DFT results

t-ZrO2, biaxially strained by -2% in the (110) plane by LDA => calculated Eg (direct) 3.913 eV; vs measured: ZrO2 (tetragonal, P42/nmc): smallest direct gap = 5.87 eV (film, nanostructure, 5 nm layers in Al2O3 nanolaminate, Al2O3 absorption subtracted, optical transmission and reflection)
CSiO4 (P-3m1) by HSE06@PBE => calculated Eg (direct) 3.724 eV
CuAlTe2 (No. 122) by HSE => calculated Eg (direct) 1.950 eV; vs measured: band gap = 2.06 eV
Mg2AsI (R3m) by HSE06@PBE => calculated Eg (direct) 1.518 eV